[RPBE] AgNaClBr (space group R3m): volume = 26.5 Å³ per atom
[GFN1-xTB (tight binding)] rocksalt GaN (space group Fm-3m): volume = 11.0 Å³ per atom [experiment: GaN (P63mc): volume = 11.52 Å³/atom (diffraction)]
[PBE] Sc2TaNbN4 (space group P3m1), at 10 GPa: change in volume = -3.490 %
[PBE] HfZrO4 (space group I41/a): mean electron effective mass = 0.87 electron masses